{"compound": "Cd2Zn2S3Se", "space_group": "P3m1", "method": "PET-OMat-S (machine-learned potential)", "shear modulus (Hill average) [GPa]": 22.06, "Young's modulus (Hill average) [GPa]": 58.49, "elastic constant C11 [GPa]": 84.32, "elastic constant C12 [GPa]": 42.40, "elastic constant C13 [GPa]": 35.94, "elastic constant C33 [GPa]": 107.9}
{"compound": "YAlN2", "space_group": "C2/m", "method": "PET-MAD-S 1.6 (machine-learned potential)", "shear modulus (Hill average) [GPa]": 99.19, "Young's modulus (Hill average) [GPa]": 238.6, "Poisson's ratio (Hill average)": 0.203, "longitudinal speed of sound in a polycrystal [km/s]": 7.422, "transverse speed of sound in a polycrystal [km/s]": 4.532, "elastic Debye temperature [K]": 644.3}
{"compound": "zincblende ZnSe", "experimental value": "shear modulus = 28.9 GPa (polycrystal, ultrasonic pulse-echo overlap), Young's modulus = 70.97 GPa, C11 = 80 GPa (300 K), C12 = 48.8 GPa (cubic ZnS structure), C44 = 40 GPa", "method": "DFT-LDA", "shear modulus (Hill average) [GPa]": 31.22, "Young's modulus (Hill average) [GPa]": 81.81, "elastic constant C11 [GPa]": 97.47, "elastic constant C12 [GPa]": 58.90, "elastic constant C44 [GPa]": 43.13}
{"compound": "Hg4SSe2Te", "space_group": "P3m1", "method": "PET-OMAD-S (machine-learned potential)", "shear modulus (Hill average) [GPa]": 12.96, "Young's modulus (Hill average) [GPa]": 35.67, "elastic constant C11 [GPa]": 64.74, "elastic constant C12 [GPa]": 41.83, "elastic constant C13 [GPa]": 34.33, "elastic constant C33 [GPa]": 80.77}